Computed values

| Crystal | Space group | Case | Theory | Result | observed |
|---|---|---|---|---|---|
| rhombohedral BaYTe2 (barium yttrium telluride) | R-3m | - | r²SCAN+rVV10 | E_f -1.82 eV/atom | - |
| CaF2-type PtGa2 | - | compare: mixture | GGA-PBE | equilibrium volume V_0 (GGA-PBE) 18.08 Å^3/atom; ΔE_f (PBE) -0.573 eV/atom | volume 17.21 Å³/atom (diffraction) |
| NaInPb6 | P-6m2 | - | isotropic Eliashberg theory in r²SCAN | superconducting critical temperature T_c (isotropic Migdal–Eliashberg, r2SCAN) 5.8 K | - |
| hexagonal Sc-Nb-Sn compound ScNbSn | P63/mmc | - | r²SCAN | root mean square Fermi velocity 3.24 10⁵ m/s | - |
| zircon-type yttrium orthoarsenate | I41/amd | - | r²SCAN | ε_∞ 3.34; lowest optical phonon frequency at Γ 94 cm^-1; highest zone-centre vibrational frequency including the LO shift 933 cm^-1 | - |
| orthorhombic Pa-Ir compound Pa3Ir | Cmcm | - | r²SCAN | E_f -0.39 eV/atom | - |
| triclinic LiTmCu2O4 (lithium thulium copper oxide) | P-1 | - | r²SCAN | E_f -1.96 eV/atom | - |
| Ca4Cd2In2Te | I4/mmm | wavelength: 800, thickness: 10 | PBE, for the best-conducting or the mean polarisation | E_pl of the lowest plasmon mode (best-conducting or average polarization) 11.37 eV | - |